Calculated properties

We ran PET-OMAD-S (machine-learned potential) on Ag2AlBTe3Se (P1) and found that its volume is 25.3 Å³ per atom.
When AlO (I4/mmm) is calculated with PBEsol+D3(BJ)-ATM, the volume is 12.7 Å³ per atom.
We ran hybrid DFT (HSE06) on HgZnS<sub>2</sub> (Pmn2<sub>1</sub>) (remark: without LO-TO splitting) and found that its highest optical phonon frequency at Γ is 318 cm^-1.
When AuSbAs (P3m1) is calculated with hybrid DFT (HSE06), the lowest q = 0 optical phonon frequency ν<sub>opt</sub> (minus sign if imaginary) is 81.78 cm^-1.
When BaAl<sub>2</sub>PtAu (I4mm) is calculated with DFT (PBEsol), the lowest q = 0 optical phonon frequency ν<sub>opt</sub> (minus sign if imaginary) is 77.21 cm^-1, the ab-plane electron-phonon resistivity at 300 K is 20.27 μΩ-cm, the c-axis electron-phonon resistivity at 300 K is 61.04 μΩ-cm, the λ<sub>e</sub>-ph is 0.682 and the electron mean free path at 300 K is 4.966 nm.
We ran DFT (PBEsol) on Y2Pt3RhAl2 (P3m1) and found that its bulk elastic modulus is 139 GPa.
We ran SevenNet-l3i5+D3(BJ) (machine-learned potential) on CdBe<sub>3</sub>S<sub>3</sub>Se (Pmm2) and found that its volume is 17.0 Å³ per atom.
When PtCuZn (I4mm) is calculated with PET-OMat-S (machine-learned potential) (remark: without LO-TO splitting), the highest optical phonon frequency at Γ is 210 cm^-1.
When zinc-blende GaSb (F-43m) (3 GPa) is calculated with DFT (PBEsol), the volume is 27.1 Å³ per atom.
We ran DFT (PBEsol) on Mg<sub>2</sub>CoSn (P6<sub>3</sub>/mmc) (uniaxial [11-20] strain of -1%) and found that its lowest q = 0 optical phonon frequency ν<sub>opt</sub> (minus sign if imaginary) is 82.42 cm^-1.
We ran PET-OMat-S (machine-learned potential) on Ga<sub>4</sub>AsSb<sub>3</sub> (P3m1) (remark: without LO-TO splitting) and found that its highest optical phonon frequency at Γ is 233 cm^-1.
When NbCoSi (F-43m) (uniaxial [111] strain of +4.5%) is calculated with DFT (PBEsol) (remark: doubtful), the static relative permittivity is 34.7.
We ran DFT (PBEsol) on ZrIrCu (Cmcm) and found that its lowest q = 0 optical phonon frequency ν<sub>opt</sub> (minus sign if imaginary) is 93.36 cm^-1.
We ran DFT (r2SCAN) on LiN<sub>3</sub> (R-3m) and found that its calculated E<sub>g</sub> is 4.02 eV.
We ran DFT (LDA) on InAlSb<sub>2</sub> (Pmmn) and found that its average DOS within approximately ±0.2 eV of the Fermi level is 0.394 states/eV per atom.
We ran DFT (r2SCAN) on CdHgZnSe3 (Imm2) and found that its volume is 26.9 Å³ per atom.
When CuAlSeTe (Cc) is calculated with DFT (r2SCAN), the heat of formation is -0.57 eV/atom.
When In<sub>2</sub>GaAs<sub>2</sub>Sb (P3m1) (uniaxial [0001] strain of +1.6%) is calculated with TM, the average DOS within approximately ±0.2 eV of the Fermi level is 0.058 states/eV per atom, the strain energy E<sub>s</sub> is 1.892 meV per atom and the applied uniaxial stress (σ > 0 for tension) is 1.393 GPa.
When clausthalite (PbSe) ([001], [110] shear strain component = +1.8%) is calculated with hybrid DFT (HSE06), the mean nearest-neighbour distance is 3.086 Å, the minimum first-shell distance around Se is 3.086 Å and the distance from selenium to the furthest atom in its first coordination sphere is 3.086 Å.
When WCo<sub>2</sub>Ni (P4/mmm) is calculated with DFT (r2SCAN), the crystal density is 13.15 g cm⁻³, the mean nearest-neighbour distance is 2.507 Å, the unit-cell edge length a is 3.622 Å, the c lattice constant is 3.468 Å and the mean bond length between the Co site and its 12 nearest neighbours is 2.525 Å.
In experiments on BaCoSO (Cmcm), the band gap is 1.3 eV (single crystal, 295 K, optical conductivity from reflectance). We ran hybrid DFT (HSE06) on BaCoSO (P2<sub>1</sub>/m) and found that its calculated E<sub>g</sub> is 3.19 eV.
When BeAg2SiSe4 (I-4, no. 82) is calculated with DFT (r2SCAN), the calculated E<sub>g</sub> is 1.89 eV.
When BaYAgS2Te (Cmcm) is calculated with DFT (PBEsol), the maximum phonon frequency at Γ (simulation cell) is 262.9 cm^-1.
When Zr2PtS6 (P-3m1) (+3% uniaxial strain along [1-100]) is calculated with HSE06+D3, the unit-cell edge length a is 3.684 Å, the c lattice constant is 17.09 Å, the crystal density is 4.796 g cm⁻³, the mean nearest-neighbour distance is 2.494 Å, the minimum first-shell distance around Pt is 2.392 Å and the distance from platinum to the furthest atom in its first coordination sphere is 2.416 Å.
We ran PET-OMAD-S (machine-learned potential) on Zr<sub>3</sub>N<sub>4</sub> (R-3m) (ε<sub>biax</sub> = -1.6% in the (0001) plane) and found that its strain energy E<sub>s</sub> is 9.552 meV per atom and its mean biaxial stress (tension positive) is -7.945 GPa.
We ran PBEsol+D3 on CsBiSeS (Cm) and found that its conduction-band effective mass is 0.19 m_e.
When LaRh2Zn3 (P6/mmm) (+2% uniaxial strain along [1-100], other dimensions held) is calculated with vdW-DF3-opt1, the average DOS within approximately ±0.2 eV of the Fermi level is 0.493 states/eV per atom.
When Ag<sub>5</sub>Au (Pmmm) is calculated with DFT (r2SCAN), the lowest q = 0 optical phonon frequency ν<sub>opt</sub> (minus sign if imaginary) is 43.00 cm^-1.
When LiLu<sub>2</sub>AuO<sub>2</sub>Te<sub>2</sub> (P-4m2) is calculated with DFT (r2SCAN), the conduction-band effective mass is 0.71 m_e.
When Cu<sub>2</sub>GeS<sub>3</sub> (Imm2) is calculated with MACE-MPA-0 (machine-learned potential), the volume is 18.7 Å³ per atom.
When Sc<sub>2</sub>HfInC (P4/mmm) (uniaxial [110] strain of +0.5%) is calculated with HISS+SOC, the calculated E<sub>g</sub> is 0.00 eV.
We ran DFT (PBEsol) on CdGa<sub>2</sub>Se<sub>4</sub> (P-42m) (at the lattice parameters of MgGa<sub>2</sub>Se<sub>4</sub>) and found that its lowest q = 0 optical phonon frequency ν<sub>opt</sub> (minus sign if imaginary) is 56.91 cm^-1.